First-principles data

I2PbY2 (space group R-3m) by HSE06 hybrid DFT → calculated least direct gap 0.98 eV
Ba3NiO9Ta2 (space group P-3m1), V_O⁰ defect, under oxygen-rich conditions by r2SCAN+U → defect formation energy 6.42 eV
SrSm2S2F4 (space group I4/mmm) by r2SCAN+rVV10 → energy of formation -3.70 eV/atom
CCrGeV (space group P-3m1), (10-12) surface, spin-paired calculation by r2SCAN meta-GGA → surface energy 1.79 J/m2
InGeTe3 (space group R-3) by HSE06 hybrid DFT → calculated band gap 1.15 eV
As2Cd3 (space group Ia-3) by r2SCAN+rVV10 → volume 25.5 Å³/atom; vs measured: As2Cd3 (I41/acd): volume = 25.36 Å³/atom (100 K, diffraction)
Ga4Nb5 (space group P6_3/mcm) by r2SCAN meta-GGA → shear modulus 100 GPa, Young's modulus 252 GPa
kesterite Ag2GeS4Zn by HSE06 hybrid DFT → complexity factor of the holes in HSE06 1.6, hole mass in HSE06, in the lightest direction 0.93 mₑ, hole mass in HSE06, in the heaviest direction 1.22 mₑ, least vertical distance from the holes' band to the next, near its edge, in HSE06 0.15 eV, assured complexity factor of the holes in HSE06 1.5, assured density-of-states mass of the holes in HSE06 1.34 mₑ
Cu4Mo5O17 (space group P-1), (1-10) surface by r2SCAN meta-GGA → surface energy 0.40 J/m2
GaNb4Ni (space group P4/mcc) by r2SCAN meta-GGA → net moment 0.00 μB/atom
B2Co6Ge (space group Immm) by r2SCAN meta-GGA → mean energy of a set of vacancies 0.61 eV
Be3Nb2Si (space group Fmmm), He_i defect by r2SCAN meta-GGA → binding energy of one added He atom -3.96 eV, volume that one added He atom takes up 5.8 Å³, change of the cell's net moment with one He atom added 0.00 μB